Simulation summary

compound, space group, system, functional, remark, result, expt.
LiY3Pd2Hg2, R-3m, -, PET-OMat-S (machine-learned potential), -, elastic constant C11 57.07 GPa; elastic constant C12 57.21 GPa; elastic constant C13 34.89 GPa; elastic constant C33 34.03 GPa; elastic constant C44 15.33 GPa, -
cubic PtAu₃, #221, lattice parameters set to Ru₃Pt values, GGA-PBE, doubtful, bulk modulus 478 GPa, -
hexagonal VReS₂Te₂, #187, +3% biaxial strain parallel to (0001), LDA, -, density of states within about 0.2 eV of the Fermi level 0.602 states/eV per atom, -
PtNiCu3, R3m, +2% biaxial strain in the (0001) plane, PET-OMat-S (machine-learned potential), -, "energy relative to the unstrained cell 9.695 meV/atom; mean in-plane stress, positive in tension 5.848 GPa", -
cubic NaLaZr₂O₆, #225, -, GGA-PBE, doubtful, mean distance to the nearest neighbour 2.241 Å; lattice constant a 8.278 Å, -
ZnSiP2, Pmm2, -, PBE+U, doubtful: it includes the strain energy of another functional's geometry, energy relative to the I-42d order 46.94 meV/atom, -
CaZnGeSb2, P-6m2, -, PET-MAD-S 1.6 (machine-learned potential), -, formation energy -0.32 eV/atom, -
trigonal CdZnS₂, #156, lattice parameters set to CdZnSe₂ values, PBEsol+U, -, calculated band gap 1.01 eV, -
tetragonal W₄PBr, #99, -, GGA-PBE, doubtful: it includes the strain energy of another functional's geometry, formation energy 0.15 eV/atom, -
tetragonal ZrNbN₂, #123, -, GGA-PBEsol, -, volume 11.1 Å³/atom, -
iron selenide, -, freestanding sheet, GGA-PBE, doubtful, lowest optical phonon at the zone centre (negative if imaginary) 142.6 cm⁻¹, -
trigonal Mg₂ZnO₃, #164, -, GGA-PBEsol, -, calculated band gap 3.04 eV, -
orthorhombic GeTiO₄, #65, -, GGA-PBE, doubtful, mean electronic relative permittivity 6.028; long-wavelength refractive index (mean over directions) 2.455, -
orthorhombic SiSn, #51, -, B3LYP, -, calculated band gap 0.40 eV, -
monoclinic Si₈C₃Ge₅, #8, +1.2% biaxial strain parallel to (001), GGA-PBEsol, -, "density of states within about 0.4 eV of the Fermi level 0.141 states/eV per atom; mean in-plane stress, positive in tension 1.275 GPa", -
monoclinic Ru₂GeSi, #4, -, GGA-PBEsol, -, shortest distance from Ge to its first shell of neighbours 2.430 Å; longest distance from Ge to its first shell of neighbours 2.994 Å, -
cubic tungsten trioxide, #221, -, GGA-PBEsol, -, lowest optical phonon at the zone centre (negative if imaginary) -278.7 cm⁻¹, -
marcasite-type ruthenium diphosphide, -, -, PET-OMAD-S (machine-learned potential), -, volume 14.3 Å³/atom, volume 14.42 Å³/atom (diffraction)
MgHgI4, P-4m2, -1.5% biaxial strain in the (001) plane, PBE+D3(BJ), -, strain normal to the (001) plane 1.928 %, -
rhombohedral SnSi₇C₈, #160, -1% strain applied along the [112̄0] axis, GFN1-xTB (tight binding), doubtful, electron effective mass 0.74 m_e, -
cubic rubidium auride, #221, +0.75% biaxial strain parallel to (001), GGA-PBE, -, volume 37.3 Å³/atom, unstrained RbAu (Pm-3m): volume 34.64 Å³/atom (diffraction)
In₆Se₅S, -, "freestanding sheet, -1% uniaxial strain along the shortest lattice vector", CHGNet 0.3.0 (machine-learned potential), -, "energy relative to the unstrained cell 0.146 meV/atom; uniaxial stress, positive in tension -0.159 N/m", -
rhombohedral Na₂HCl, #166, -, PET-MAD-S 1.6 (machine-learned potential), -, elastic constant C44 14.98 GPa; Poisson's ratio (Hill average) 0.244; longitudinal speed of sound in a polycrystal 4.697 km/s; transverse speed of sound in a polycrystal 2.734 km/s; elastic Debye temperature 341.4 K, -
tetragonal MgZnO₂, #115, -, PBE+D3(BJ)-ATM, -, volume 12.0 Å³/atom, -